First-principles data

| Crystal | Space group | System | experimental value | Theory | Remark | Result |
|---|---|---|---|---|---|---|
| ordered Mg₀.₇₅Zn₀.₂₅O | Pm3̄m, cubic | - | - | MACE-MPA-0 (machine-learned potential) | - | atomic volume 9.8 Å3/atom |
| ordered PtGe₀.₅Si₀.₅ | Pm, monoclinic | - | - | GGA-PBE | doubtful: it includes the strain energy of another functional's geometry | formation energy per atom -0.54 eV atom⁻¹ |
| 6H-CdI2 | P-3m1 | sheet, 1 layer | - | r2SCAN+D3(BJ) | - | ionization potential 6.61 eV |
| (100) W₄BO surface | I4̄m2, tetragonal | 6.5 Å thick layer | - | GGA-PBE | - | surface formation energy 1.87 J m⁻² |
| (112̄0) WC-type NbN surface | - | 5.9 Å thick layer | - | GGA-PBE | - | N(E) within ~0.2 eV of E_F 0.614 states/eV per atom |
| (110) B2 RhAl surface | Pm3̄m, cubic | 8.5 Å thick layer | - | GGA-PBE | - | N(E) within ~0.2 eV of E_F 0.423 states/eV per atom |
| (001) rock-salt LaTe surface | Fm3̄m, cubic | 19.5 Å thick layer | - | GGA-PBE | - | vacuum work function 2.89 eV |
| ordered Sn₀.₂Si₀.₈C | Cm, monoclinic | - | - | DFT-LDA | - | lattice constant a 5.477 Å; b 3.163 Å; c lattice constant 13.11 Å; volumetric mass density 4.299 g/cm3; average nearest-neighbor distance 1.890 Å; average distance d_avg from Sn to the 4 nearest atoms 2.076 Å |
| KRb₂Bi | F4̄3m, cubic | - | - | PBE0 | doubtful: it includes the strain energy of another functional's geometry | mixing enthalpy with respect to Fm3̄m Rb₃Bi and Fm3̄m K₃Bi -8.049 meV atom⁻¹ |
| 3R-MoS₂ | R3m, rhombohedral | 2D slab, 2-layer stack | MoS2 (2H monolayer, P63/mmc): ionisation energy = 6.02 eV (monolayer, UPS) | optB88-vdW | doubtful | ionization potential 5.63 eV |
| TiN | P6₃/mmc, hexagonal | V_N× center, 48-atom supercell, N-rich conditions | - | DFT-LDA | doubtful: it includes the strain energy of another functional's geometry | formation energy E_f 3.30 eV |
| Ti3Nb2N5 | Immm | (001) surface, 22.8 Å film | - | GGA-PBEsol | - | average nearest-neighbor distance 2.094 Å; slab thickness between the outermost nuclei 21.22 Å; shortest interatomic distance 2.045 Å |
| (112̄0) MgHgSeTe surface | R3m, rhombohedral | 8.9 Å thick layer | - | GGA-PBE | doubtful: it includes the strain energy of another functional's geometry | surface formation energy 0.24 J m⁻² |
| schafarzikite-type ZnSb₂O₄ | - | Liᵢ× center, 28-atom supercell | - | DFT-LDA | doubtful | total spin moment per cell 0.000 Bohr magnetons; maximum local spin moment 0.000 Bohr magnetons |
| NbWMo₂S₈ | Pmm2, orthorhombic | - | - | PBE+D3(BJ) | doubtful | N(E) within ~0.4 eV of E_F 0.232 states/eV per atom |
| (010) Mg₅ZnO₆ surface | Cmmm, orthorhombic | 12.7 Å thick layer | - | r2SCAN meta-GGA | - | E_vac − E_CBM 1.46 eV |
| Cd2HfSnO6 | Cm | - | - | PW91 | doubtful | m_h* (harmonic average over directions) 2.569 m_e |
| Al₂GaP₃ | Cmc2₁, orthorhombic | - | - | GGA-PBE | - | average distance d_avg from Al to the 4 nearest atoms 2.382 Å |
| LaNi₂Ge₂ | I4/mmm, tetragonal | - | - | GGA-PBE | - | N(E) within ~0.2 eV of E_F 0.781 states/eV per atom |
| GaAlN2 | Pmn21 | (100) surface, 6.3 Å film | - | HSE06@PBE | - | computed electronic band gap 3.44 eV |
| (100) ordered Sn₀.₅Ge₀.₅O₂ surface | Cmmm, orthorhombic | 9.7 Å thick layer | - | GGA-PBEsol | - | surface formation energy 1.24 J m⁻² |
| r-BN | R3m | sheet, 2 layers | - | rev-vdW-DF2 | - | average nearest-neighbor distance 1.449 Å; separation of the outermost nuclei along the surface normal 3.282 Å; mean spacing of neighbouring layers 3.281 Å |
| (111) L12 MnPt₃ surface | Pm3̄m, cubic | 4.5 Å thick layer | - | GGA-PBEsol | - | N(E) within ~0.2 eV of E_F 1.133 states/eV per atom; spin polarization P close to the Fermi level 3.74 %; maximum local spin moment 3.926 Bohr magnetons |
| Mo6IrCu | P4/mmm | - | - | PET-OMAD-S (machine-learned potential) | doubtful: it relaxed to a cell whose proportions differ from the given one's by over 8% | Hill shear modulus 80.09 GPa; E_VRH 217.1 GPa; elastic constant C11 322.7 GPa; elastic constant C12 181.0 GPa; elastic constant C13 236.8 GPa; elastic constant C33 305.8 GPa |